DFT results

Co2GdIrPt2 [Imma, orthorhombic]
functional: DFT (PBEsol)
density of states within about 0.4 eV of the Fermi level: 1.262 states/eV per atom
spin polarisation near the Fermi level: -35.82 %
shear modulus (Hill average): 77.68 GPa
Young's modulus (Hill average): 204.4 GPa
highest zone-centre vibration of the computed cell: 251.7 cm⁻¹
largest spin moment on one atom: 6.893 μB

Ba3O9SrTa2 [P-3m1, trigonal]
functional: HSE06 hybrid DFT
remark: without LO-TO splitting
top optical phonon: 849 cm⁻¹

Cl3Sn [C2/m, monoclinic]
functional: DFT-LDA
remark: without LO-TO splitting
top optical phonon: 369 cm⁻¹

Fe3Ir [Pm-3n, cubic]
functional: r2SCAN meta-GGA
remark: doubtful
lowest optical phonon at the zone centre (negative if imaginary): 118.6 cm⁻¹

cubic S2Ti
functional: r2SCAN meta-GGA
longitudinal speed of sound in a polycrystal: 5.629 km/s
transverse speed of sound in a polycrystal: 3.296 km/s
elastic Debye temperature: 403.1 K
expt.: S2Ti (P-3m1): Debye temperature 234 K (calorimetric, from T^3 term below 7 K, low-temperature heat capacity)

Heusler Co2MnTi
functional: r2SCAN meta-GGA
remark: doubtful
volume: 12.5 Å³ per atom

HfTiNbSe6 [R3]
functional: rev-vdW-DF2
energy of formation: -1.13 eV per atom

RbKAuAs [P21/m], -0.75% biaxial strain in the (010) plane
functional: r2SCAN meta-GGA
longest distance from Rb to its first shell of neighbours: 4.273 Å
strain normal to the (010) plane: 0.772 %

Al5NbPtTi [Pmm2, orthorhombic]
functional: DFT (PBEsol)
elastic Debye temperature: 484.9 K

Al2Ru [Fddd, orthorhombic]
functional: DFT-LDA
shear modulus (Hill average): 114.8 GPa
Young's modulus (Hill average): 286.4 GPa
Poisson's ratio (Hill average): 0.247
longitudinal speed of sound in a polycrystal: 7.306 km/s
transverse speed of sound in a polycrystal: 4.233 km/s
elastic Debye temperature: 589.0 K
expt.: Debye temperature 520 K (orthorhombic TiSi2 type, ceramic, from elastic constants, ultrasonic pulse echo)

Sc2AlN3 [C2/m], +2.25% shear strain between [010] and [100]
functional: DFT (PBEsol)
energy relative to the unstrained cell: 2.335 meV/atom
shear stress: 3.240 GPa

B2 RuV [Pm-3m, cubic], +1% biaxial strain in the (110) plane
functional: MS1
density of states within about 0.2 eV of the Fermi level: 1.550 states/eV per atom
mean Fermi velocity: 3.181 10⁵ m/s
energy relative to the unstrained cell: 1.486 meV/atom
mean in-plane stress, positive in tension: 3.578 GPa

LaMoN3 [Ama2]
functional: r2SCAN meta-GGA
volume: 16.3 Å³ per atom

L-FMg2N, at 10 GPa
functional: OFR2
calculated smallest direct gap: 2.837 eV

F6NiRbSb [P3, trigonal]
functional: r2SCAN meta-GGA
lowest optical phonon at the zone centre (negative if imaginary): 74.25 cm⁻¹

Se2SnZn [R3m, rhombohedral]
functional: r²SCAN+D3(BJ)
mean electron mass: 0.37 electron masses

AgGaMgSe3 [Cm, monoclinic]
functional: r²SCAN+SOC
calculated smallest direct gap: 0.791 eV

Ga3Ge2Mg6Si [C2, monoclinic]
functional: r2SCAN meta-GGA
density of states within about 0.4 eV of the Fermi level: 0.180 states/eV per atom
shear modulus (Hill average): 37.67 GPa
Young's modulus (Hill average): 93.60 GPa
highest zone-centre vibration of the computed cell: 326.4 cm⁻¹
energy of mixing from Mg2GaSi and Mg2GaGe in the Amm2 structure: 0.182 meV/atom
Poisson's ratio (Hill average): 0.242

ordered Zr0.5Ti0.5Te2 [P2/m, monoclinic], -3% uniaxial strain along [001]
functional: rVV10
remark: without LO-TO splitting
top optical phonon: 232 cm⁻¹

CMgN2 [P6_3/mmc, hexagonal], +2.25% shear strain between [1-100] and [0001]
functional: OFR2
energy relative to the unstrained cell: -0.030 meV/atom
shear stress: 0.034 GPa

Mo3Rh2Ni [P-6m2]
functional: HSEsol
volume: 13.6 Å³ per atom

B2 CuZn
functional: DFT (PBEsol)
Poisson's ratio (Hill average): 0.375
expt.: Poisson's ratio 0.356 (298 K, adiabatic, Hill average of single-crystal elastic constants, ultrasonic)

AlGe3Ni4 [Im-3m, cubic]
functional: DFT (PBEsol)
energy of formation: -0.26 eV per atom

CNbTi2 [C2/m, monoclinic]
functional: MACE-MPA-0 (machine-learned potential)
energy of formation: -0.47 eV per atom